Computed values

[DFT (r2SCAN)] scandium monophosphide (ScP) (P6_3/mmc): formation energy = -1.58 eV/atom; vs measured: ScP (Fm-3m): formation enthalpy -343 kJ/mol (298 K, Knudsen effusion at 1767-2209 K)